DFT results

tetragonal YCo2B2 in I4/mmm
functional: r²SCAN+rVV10
cell volume per atom: 11.6 Å3/atom
experiment: volume = 11.84 Å³/atom (diffraction)

rhombohedral Sr2Pt3Sn in R-3m, lattice fixed to that of Sr2Rh3Sn
functional: r2SCAN
N(E) within ~0.2 eV of EF: 0.469 states/eV per atom
free-carrier plasma energy averaged over all directions: 5.158 eV
in-plane Drude plasma frequency: 4.297 eV
c-axis Drude plasma frequency: 6.550 eV
bulk resistivity × MFP, directional mean: 12.74 10⁻¹⁶ Ω m²
in-plane ρ0 × λ (⊥ c): 16.62 10⁻¹⁶ Ω m²